Calculated properties

r2SCAN run on LiZr2Ta2C3O2 (space group R-3m) finished: volume = 11 Å³ per atom
RPBE run on ScMg2 (space group P-3m1), compare: mixture finished: volume in RPBE = 24.62 Å³ per atom, formation energy in RPBE = -0.003 eV per atom, largest moment on an atom in RPBE = 0.28 μB
r2SCAN run on K4Bi3SbO12 (space group R3, #146) finished: shear modulus = 36 GPa, Young's modulus = 92 GPa
r2SCAN run on Li2MgSiTe4 (space group I-4, #82) finished: bulk modulus = 28 GPa
r2SCAN+rVV10 run on L12 LuPd3 finished: volume = 16 Å³ per atom [observed: volume 16.35 Å³/atom (diffraction)]
derived from HSE06, and from the study of a defect (r2SCAN, against HSE06's band edges) run on Zn2SiO4 phase IV, interstitial H atom (H(i)) finished: formation energy of H⁺ at hydrogen's donor level = 1.92 eV
r2SCAN+D4 run on Ta9S (space group P4/mmm) finished: energy of formation = -0.1 eV per atom
RPBE run on KNi10Ge5 (space group P4/mmm), (001) surface, no spin finished: work function = 1.6 eV
r2SCAN run on Ni2Pt (space group I41/amd, #141) finished: density = 14.04 g/cm³, energy above competing phases = 5 meV/atom, cohesive energy = 5.09 eV/atom, states at Fermi level = 1.20 per eV per atom
r2SCAN run on RbHf6N7 (space group P3m1) finished: energy of formation = -1.7 eV per atom
PBEsol run on AlSF (space group P42/mmc), (110) surface finished: surface energy = 0.8 J/m²
r2SCAN+rVV10 run on LaYCdSe4 (space group Imma) finished: net moment = 0.0 μB per atom